| Compound | Space group | Case | lab value | Theory | Result |
|---|---|---|---|---|---|
| GaAlAsSb | Pmm2, #25 | ε_biax = -1% in the (001) plane | - | GGA-PBE | lattice constant a 4.188 Å; lattice constant b 4.195 Å; lattice constant c 6.033 Å; density 4.596 g/cm³; mean distance to the nearest neighbour 2.549 Å; shortest distance from Al to its first shell of neighbours 2.511 Å |
| InNaO (indium sodium oxide) | P4/mmm, #123 | ε_biax = +0.75% in the (110) plane | - | GGA-PBEsol | lattice constant a 3.352 Å; lattice constant c 4.478 Å; density 5.077 g/cm³; mean distance to the nearest neighbour 2.278 Å; shortest distance from Na to its first shell of neighbours 2.355 Å; longest distance from Na to its first shell of neighbours 2.384 Å |
| Sr3RhCrO6 | R-3c | - | - | PBE+U | lattice constant a 9.644 Å; lattice constant c 11.17 Å |
| anti-Ruddlesden-Popper Ca4Sb2O | - | ε_biax = +1.6% in the (001) plane | unstrained Ca4Sb2O (I4/mmm): a = 4.677, c = 16.342 Å (diffraction) | GGA-PBEsol | lattice constant a 4.723 Å; lattice constant c 15.99 Å; density 3.909 g/cm³; mean distance to the nearest neighbour 2.660 Å; shortest distance from Sb to its first shell of neighbours 3.151 Å; longest distance from Sb to its first shell of neighbours 3.363 Å |
| NbSnS4 | C2/m | - | - | PBE+D3(BJ) | lattice constant a 12.83 Å; lattice constant b 3.513 Å; lattice constant c 6.445 Å; density 4.479 g/cm³; mean distance to the nearest neighbour 2.491 Å; β of the conventional cell 119.8 ° |
| tellurium-I | - | - | a = 4.457, c = 5.926 Å (α (γSe type), 298 K), density = 6.2316 g/cm³ (trigonal, 300 K, X-ray density) | PBE+D3(BJ) | lattice constant a 4.298 Å; lattice constant c 5.958 Å; density 6.670 g/cm³ |
| intermetallic CdAgCu | Imma, #74 | ε_biax = -1% in the (010) plane | - | GGA-PBEsol | lattice constant a 4.909 Å; lattice constant b 5.599 Å; lattice constant c 7.096 Å; density 9.665 g/cm³; mean distance to the nearest neighbour 2.637 Å; shortest distance from Cd to its first shell of neighbours 2.886 Å |
| RbKS3 | Cmc21 | +3% uniaxial strain along [001] | - | GGA-PBEsol | lattice constant a 7.328 Å; lattice constant b 9.915 Å; lattice constant c 7.701 Å; density 2.621 g/cm³; mean distance to the nearest neighbour 2.532 Å; shortest distance from K to its first shell of neighbours 3.088 Å |
| calcite-type scandium orthoborate | R-3c, #167 | ε_biax = +2% in the (11-20) plane | unstrained ScBO3 (G0_1 type, R-3c): a = 4.76, c = 15.3 Å; unstrained ScBO3 (calcite type, R-3c): density = 3.45 g/cm³ | GGA-PBE | lattice constant a 4.857 Å; lattice constant c 15.78 Å; density 3.262 g/cm³; mean distance to the nearest neighbour 1.543 Å; shortest distance from B to its first shell of neighbours 1.389 Å; longest distance from B to its first shell of neighbours 1.393 Å |
| GeSb2STe3 | - | 2D sheet | - | GGA-PBEsol | lattice constant a 4.100 Å; mean distance to the nearest neighbour 2.874 Å; height between the outermost atoms 10.43 Å; shortest distance from Ge to its first shell of neighbours 2.775 Å; longest distance from Ge to its first shell of neighbours 2.775 Å |
| zinc silicon nitride | P-6m2, #187 | external pressure of 6 GPa | - | r²SCAN+rVV10 | lattice constant a 3.136 Å; lattice constant c 5.146 Å; density 4.603 g/cm³; mean distance to the nearest neighbour 1.811 Å; shortest distance from Si to its first shell of neighbours 1.811 Å; longest distance from Si to its first shell of neighbours 1.811 Å |
| intermetallic Pt2AuAg | P2/m, #10 | - | - | GGA-PBEsol | lattice constant a 4.833 Å; lattice constant b 2.785 Å; lattice constant c 4.953 Å; density 18.33 g/cm³; mean distance to the nearest neighbour 2.785 Å; β of the conventional cell 109.2 ° |
| InGaNAs | Pm, #6 | +1% [010] uniaxial strain | - | GGA-PBEsol | lattice constant a 6.071 Å; lattice constant b 3.697 Å; lattice constant c 6.644 Å; density 6.091 g/cm³; mean distance to the nearest neighbour 2.145 Å; shortest distance from Ga to its first shell of neighbours 1.980 Å |
| ZrSi2N4 | Pm, #6 | -1% [100] uniaxial strain | - | GGA-PBE | lattice constant a 7.778 Å; lattice constant b 3.089 Å; lattice constant c 7.876 Å; density 3.903 g/cm³; mean distance to the nearest neighbour 1.799 Å; shortest distance from Si to its first shell of neighbours 1.710 Å |
| B11 TiAg | P4/nmm | -0.8% biaxial strain in the (110) plane | unstrained TiAg (P4/nmm): a = 2.903 Å | r2SCAN meta-GGA | lattice constant a 2.904 Å; lattice constant c 8.084 Å; density 7.587 g/cm³; mean distance to the nearest neighbour 2.833 Å; shortest distance from Ag to its first shell of neighbours 2.892 Å; longest distance from Ag to its first shell of neighbours 2.931 Å |
| intermetallic Ru5Rh | C2/m, #12 | ε_biax = +2.4% in the (001) plane | - | r2SCAN meta-GGA | lattice constant a 14.27 Å; lattice constant b 2.744 Å; lattice constant c 4.611 Å; density 11.91 g/cm³; mean distance to the nearest neighbour 2.667 Å; shortest distance from Rh to its first shell of neighbours 2.683 Å |